| Crystal | System | Functional | Remark | Top optical phonon [cm-1] | experiment |
|---|---|---|---|---|---|
| t-ZrO2 | at p = 3 GPa | r2SCAN meta-GGA | without LO-TO splitting | 662 | ZrO2 (tetragonal, P42/nmc) at ambient pressure: highest zone-centre phonon = 648 cm⁻¹ (powder, Raman spectroscopy) |